trigonal Al3P2As (P-3m1, no. 164) (+1% isotropic strain within the (0001) plane) was studied in GGA-PBEsol, where its volume equals 16.9 Å³/atom.
tetragonal WSiAs (P4/nmm, no. 129) was studied in GGA-PBE, where its lowest optical phonon at the zone centre (negative if imaginary) equals 111.0 cm⁻¹.
monoclinic Si2CGe (Cm, no. 8) was studied in GGA-PBEsol, where its volume equals 15.0 Å³/atom.
Within GGA-PBEsol, rhombohedral ScGa2AlO6 (R3, no. 146) (-2.25% isotropic strain within the (0001) plane) is found to have a lattice constant a of 4.928 Å, a lattice constant c of 13.65 Å, a density of 5.331 g/cm³, a mean distance to the nearest neighbour of 1.902 Å, a shortest distance from Ga to its first shell of neighbours of 1.905 Å and a longest distance from Ga to its first shell of neighbours of 2.068 Å.
Within GGA-PBE, tetragonal NiAu (P4/mmm, no. 123) (AFM stacking of FM (100) layers) is found to have a lattice constant a of 3.060 Å, a lattice constant c of 3.062 Å, a density of 14.81 g/cm³ and a mean distance to the nearest neighbour of 2.651 Å.
Within LDA, PbRu2SnO6 (P4/mmm) is found to have a formation energy of -1.24 eV/atom.
Within revTPSS, tetragonal NbRe2 (I4/mmm, no. 139) is found to have a density of states within about 0.2 eV of the Fermi level of 0.809 states/eV per atom.
Within GGA-PBEsol, cubic Cs2HgTiF6 (Fm-3m, no. 225) (pressurized to 3 GPa) is found to have a lattice constant a of 9.215 Å, a density of 5.332 g/cm³ and a mean distance to the nearest neighbour of 2.237 Å.
When unstrained Zr3GeO8 (I-42m) is measured, the volume is 10.91 Å³/atom (diffraction). Within GGA-PBE, tetragonal Zr3GeO8 (I-42m, no. 121) (uniaxial [110] strain of -1%) is found to have a volume of 11.2 Å³/atom.
A free-standing 2D crystal of GeS (constrained to the GeSe lattice) was studied in GGA-PBEsol, where its mean distance to the nearest neighbour equals 2.365 Å, its height between the outermost atoms equals 2.389 Å and its mean distance from the S site to its 3 nearest neighbours equals 2.497 Å.
trigonal BeZn3Te4 (P3m1, no. 156) (+5.4% shear, axes [1-100] and [0001]) was studied in GGA-PBEsol, where its energy relative to the unstrained cell equals 5.178 meV/atom and its shear stress equals 1.156 GPa.
Within HSE06@PBE, a sheet of WTe2 (+0.75% biaxial strain in its plane) (remark: doubtful: the step to a band edge, which was taken from another method's bands, may not hold here) is found to have an ionization energy of 4.86 eV.
NaSmNi4Si2 (P-6m2) was studied in GGA-PBEsol, where its density equals 5.790 g/cm³, its mean distance to the nearest neighbour equals 2.444 Å, its lattice constant a equals 3.944 Å, its lattice constant c equals 9.887 Å and its mean distance from the Sm site to its 14 nearest neighbours equals 3.141 Å.
Within SevenNet-0 (machine-learned potential), monoclinic TaW3 (P2/m, no. 10) is found to have a bulk modulus of 282 GPa.
monoclinic IrNi3Si4 (Pm, no. 6) was studied in TPSS (remark: doubtful: it includes the strain energy of another functional's geometry), where its formation energy equals -0.55 eV/atom.
Hf2ZrTiO8 (C222) (+0.5% biaxial strain in the (001) plane) was studied in r²SCAN (remark: without LO-TO splitting), where its highest zone-center phonon frequency equals 833 cm-1.
Within GGA-PBEsol, orthorhombic HfNb2CN2 (Imm2, no. 44) (uniaxial [010] strain of -1.2%) is found to have a density of states within about 0.2 eV of the Fermi level of 0.297 states/eV per atom, an energy relative to the unstrained cell of 3.343 meV/atom and a uniaxial stress, positive in tension of -8.552 GPa.
trigonal Pb2SnZr3O9 (P-3m1, no. 164) was studied in SevenNet-0 (machine-learned potential), where its formation energy equals -2.38 eV/atom.
Within GGA-PBEsol, Cs2HgGeBr6 (P4/mmm) (-3% biaxial strain in the (001) plane) is found to have a strain normal to the (001) plane of 2.397 %.
Within LDA, trigonal Zn2PCl (P3m1, no. 156) is found to have a theoretical band gap of 0.00 eV.
Within GGA-PBE, rhombohedral AgGa (R-3m, no. 166) (constrained to the AgAl lattice) is found to have a density of states within about 0.2 eV of the Fermi level of 0.344 states/eV per atom.
Within PET-OMat-S (machine-learned potential), stannite CuZn2GaS4 (uniaxial [001] strain of -1.5%) is found to have an energy relative to the unstrained cell of 0.809 meV/atom and a uniaxial stress, positive in tension of -0.880 GPa.
cubic Ge5SiN8 (F-43m, no. 216) (+4.5% strain along the [111] axis, no transverse cell relaxation) was studied in GGA-PBEsol, where its energy relative to the unstrained cell equals 31.71 meV/atom and its uniaxial stress, positive in tension equals 22.52 GPa.
Within LDA, trigonal Ga2AlAsSb2 (P3m1, no. 156) (+1.5% equibiaxial strain in (0001), other strain components zero) is found to have an energy relative to the unstrained cell of 5.227 meV/atom and a mean in-plane stress, positive in tension of 2.061 GPa.
Within r2SCAN+rVV10, monoclinic HfZrSiPd (Pm, no. 6) (constrained to the HfZrSiGe lattice) is found to have a density of states within about 0.2 eV of the Fermi level of 0.705 states/eV per atom.
hexagonal HfZrN2 (P-6m2, no. 187) was studied in PET-OMAD-S (machine-learned potential), where its elastic constant C44 equals 140.2 GPa, its Poisson's ratio (Hill average) equals 0.239, its longitudinal speed of sound in a polycrystal equals 6.369 km/s, its transverse speed of sound in a polycrystal equals 3.731 km/s and its elastic Debye temperature equals 545.2 K.
tetragonal Ag2CoAl (P4/mmm, no. 123) (pressurized to 6 GPa) was studied in GGA-PBEsol, where its lattice constant a equals 3.731 Å, its lattice constant c equals 3.945 Å, its density equals 9.124 g/cm³, its mean distance to the nearest neighbour equals 2.638 Å, its shortest distance from Al to its first shell of neighbours equals 2.638 Å and its longest distance from Al to its first shell of neighbours equals 2.715 Å.
Within LDA, orthorhombic Ta5WN6 (Pmm2, no. 25) is found to have a density of states within about 0.4 eV of the Fermi level of 0.206 states/eV per atom.
When ZrS (NaCl type, Fm-3m) is measured, the band gap is 0 eV (a metal, no gap). Within GGA-PBEsol, tetragonal ZrS (P4/nmm, no. 129) is found to have a theoretical band gap of 0.00 eV.
cubic AgCl (Pm-3m, no. 221) was studied in GGA-PBEsol, where its energy relative to the rocksalt structure equals 120.3 meV/atom.
Within r²SCAN, rhombohedral Li2SbNbO6 (R-3, no. 148) (+2% strain along the [11-20] axis, no transverse cell relaxation) (remark: doubtful) is found to have a mean electron effective mass of 0.70 m_e.
Within PET-OMat-S (machine-learned potential), triclinic Sb2Ga3AlP6 (P1, no. 1) is found to have a lowest optical phonon at the zone centre (negative if imaginary) of 48.41 cm⁻¹.